Simulation summary

crystal & symmetry & case & theory & remark & result & experiment \\
\hline
tetragonal Ni2PtCuAl2 & P-4m2, tetragonal & - & MACE-MPA-0 (machine-learned potential) & - & volume per atom 15.6 Å3/atom & - \\
SnGe5S3Se3 & - & atomically thin sheet & DFT (PBEsol) & doubtful & VBM depth below vacuum 4.48 eV & - \\
TiZn3 & Pm-3m & on the lattice of VZn3 & PBE+D2 & - & density of states N(E) averaged over approximately EF ± 0.2 eV 0.721 states/eV per atom; average vF 3.765 10⁵ m/s & - \\
trigonal Al3As2Sb & P3m1, trigonal & - & DFT-LDA & - & volume per atom 24.3 Å3/atom & - \\
SiO2 & P6422 & -2.4% biaxial strain in the (11-20) plane & DFT (PBEsol) & - & volume per atom 13.5 Å3/atom & unstrained SiO2 (P6222): volume 13.23 Å³/atom (diffraction) \\
rhombohedral Ho5Cr2B6 & R-3m, rhombohedral & - & DFT (PBE) & - & volume per atom 15.2 Å3/atom & - \\
monoclinic Cd2Sn2S3Se & Cm, monoclinic & - & DFT (PBEsol) & - & crystallographic density Dx 5.909 g/cm3; average nearest-neighbor distance 2.723 Å; lattice parameter a 13.08 Å; unit-cell parameter b 4.012 Å; cell parameter along the c axis 6.939 Å; β angle of the conventional unit cell 100.3 degrees & - \\
CsCl-type zirconium cobalt & - & - & DFT (PBE) & - & average vF 4.113 10⁵ m/s; spin polarization around the Fermi energy 33.72 %; highest spin moment of any atom 1.056 μ_B & - \\
hexagonal MgZn2O3 & P6_3mc, hexagonal & - & DFT (PBE) & - & E_form -1.82 eV per atom & - \\
orthorhombic LiSbF2Br2 & Pmn2_1, orthorhombic & - & DFT-LDA & - & calculated lowest direct bandgap 2.713 eV & - \\
monoclinic Ni4SiPd3 & Pm, monoclinic & - & PET-OMat-S (machine-learned potential) & without LO-TO splitting & ω_max(Γ) 333 cm⁻¹ & - \\
monoclinic ScGa3Al4N8 & Pm, monoclinic & - & DFT (PBE) & - & electron effective mass 0.27 m₀ & - \\